## RaTiO3 (space group R3m)
r²SCAN+rVV10 results
bulk modulus B: 104 GPa

## In3Se4 (space group R-3m)
r²SCAN+rVV10 results
bulk modulus B: 32 GPa

## CoNi3Ge4 (space group P21/m)
DFT-r2SCAN results
bulk modulus B: 157 GPa

## CrTi5Nb18O36 (space group P3)
r²SCAN+U results
bulk modulus B: 163 GPa

## ZrNbC (space group Pnma)
DFT-r2SCAN results
bulk modulus B: 178 GPa

## RbCu2Sb2 (space group C2/m)
r²SCAN+rVV10 results
bulk modulus B: 33 GPa

## Y3In (space group P63/mmc)
DFT-PBEsol results
bulk modulus B: 53 GPa

## Ta4NbGe3 (space group I4/mcm)
DFT-r2SCAN results
bulk modulus B: 207 GPa

## HfW2N (space group P4/nmm)
DFT-r2SCAN results
bulk modulus B: 291 GPa

## MnNi7As2 (space group I4/mmm)
DFT-r2SCAN results
bulk modulus B: 169 GPa

## Sr4In2N (space group I41/amd)
r²SCAN+rVV10 results
bulk modulus B: 38 GPa

## YGaN2 (space group Pna21)
DFT-r2SCAN results
bulk modulus B: 145 GPa

## K3SbO4 (space group P2/c)
DFT-r2SCAN results
bulk modulus B: 56 GPa

## NiIn31Te16S32 (space group Cm)
r²SCAN+rVV10 results
bulk modulus B: 20 GPa

## Sm2Te3 (space group Pnma)
DFT-r2SCAN results
bulk modulus B: 54 GPa

## ThGeO4 (space group I41/amd)
DFT-r2SCAN results
bulk modulus B: 169 GPa
lab value: bulk modulus = 166 GPa (powder, high-pressure diffraction)